Computed values

Calculations on strontium selenogallate in Cccm with HSE yield a calculated E$_{gap}$ of 2.78 eV.
With GW (G₀W₀@r²SCAN), we obtain for defect chalcopyrite cadmium aluminum selenide a calculated E$_{gap}$ of 3.71 eV. Experiment gives CdAl2Se4 (I-4) a band gap of 3.08 eV (13 K, optical energy gap).